Calculated properties

With MACE-MPA-0 (machine-learned potential), we obtain for ordered Sn0.5Si3.5C [Cm, No. 8] (+1.6% biaxial strain in the (001) plane) a strain energy E_s of 3.520 meV atom⁻¹ and a ⟨σ_∥⟩ (tension positive) of 2.015 GPa.
With r2SCAN, we obtain for Sr2SnO4 (strontium tin oxide) [I4/mmm, No. 139] (at 15 GPa) a calculated band-gap energy of 4.48 eV. Experimentally, Sr2SnO4 (Cmce) at ambient pressure has an optical gap of 4.6 eV (roughly, at an unstated temperature, by optical absorption).
Calculations on C5H5FBrN [P2_1/m, No. 11] (at 6 GPa) with rVV10 yield an electron effective mass of 1.24 m_0.
With MS-PBEl, we obtain for AlGa2N2P [Imm2] a calculated band-gap energy of 0.39 eV.